Calculated properties

Q: What does LDA give for ScCo2Sn (space group P4/mmm) (P4/mmm order with 33% unlike pairs) (remark: doubtful)?
A: The volume is 14.1 Å³/atom.
Experimentally, ScCo2Sn (Fm-3m) has a volume of 14.81 Å³/atom (diffraction).

Q: What does rVV10 give for C14H6Br2O2 (space group P-1)?
A: The volume is 11.5 Å³/atom.
In experiments on it, the volume is 11.91 Å³/atom (100 K, diffraction).

Task: estimate the MACE-MPA-0 (machine-learned potential) result for In2GaAlSb4 (space group Amm2) (biaxially strained by +1% in the (001) plane).
Answer: volume 33.1 Å³/atom

Task: estimate the SCAN+rVV10 result for Mn6Ge2P (space group P-62m) (ferromagnetic configuration) (remark: doubtful: it relaxed to a cell whose proportions differ from the given one's by over 8%).
Answer: volume 12.9 Å³/atom

Task: estimate the PBEsol result for Y2Cr2CSi2 (space group C2/m).
Answer: volume 15.5 Å³/atom

Q: What does HSE06+D3 give for InGaSSe (space group R3m)?
A: The volume is 25.8 Å³/atom.

Q: What does r²SCAN+rVV10 give for Hf5PbSe8 (space group C2/m)?
A: The volume is 23.1 Å³/atom.

Q: What does r2SCAN give for VC (space group P-6m2)?
A: The volume is 9.3 Å³/atom.
In the lab, VC (Fm-3m) shows a volume of 9.14 Å³/atom (diffraction).

Task: estimate the PBEsol result for MgFe2Pd9 (space group I4/mmm) (I4/mmm ordering, 67% unlike pairs).
Answer: volume 14.3 Å³/atom

Task: estimate the r2SCAN result for Cs2PtF5 (space group P4/mmm).
Answer: volume 22.2 Å³/atom

Q: What does r2SCAN give for ordered Al0.5Ga0.5N (space group P3m1)?
A: The volume is 10.9 Å³/atom.

Q: What does PBEsol give for ScCuPb (space group P-62m)?
A: The volume is 19.4 Å³/atom.

Q: What does PET-OMAD-S (machine-learned potential) give for SrRh2S6 (space group P-31m)?
A: The volume is 19.3 Å³/atom.

Q: What does HSE06 give for Pb3CdSe4 (space group I4/mmm) (at p = 2 GPa)?
A: The volume is 26.9 Å³/atom.

Q: What does r2SCAN give for AgCu2PTe4 (space group Aem2)?
A: The volume is 27.0 Å³/atom.

Task: estimate the PBEsol result for ZrMoSi (space group Pnma).
Answer: volume 16.5 Å³/atom